When AlGaCdSe4 (I-4) is calculated with LDA (remark: without LO-TO splitting), the highest-frequency Γ mode without LO–TO splitting is 377 cm-1.

In experiments on BN (zincblende, F-43m), the bulk modulus is 381 GPa (single crystal, Brillouin scattering). When BN (P-6m2) is calculated with LDA, the K0 is 155 GPa.

We ran PET-MAD-S 1.6 (machine-learned potential) on α-Si3N4 (P31c) ([0001] axis strained by -1.5%, remaining dimensions unchanged) and found that its E_strain is 3.383 meV/atom and its stress along the uniaxial loading direction (positive for tension) is -6.978 GPa.

We ran PBE+D3(BJ) on ordered W0.75Mo0.25S2 (Imm2) (uniaxial strain ε = +2% along [100]) and found that its volume is 17.6 Å³/atom.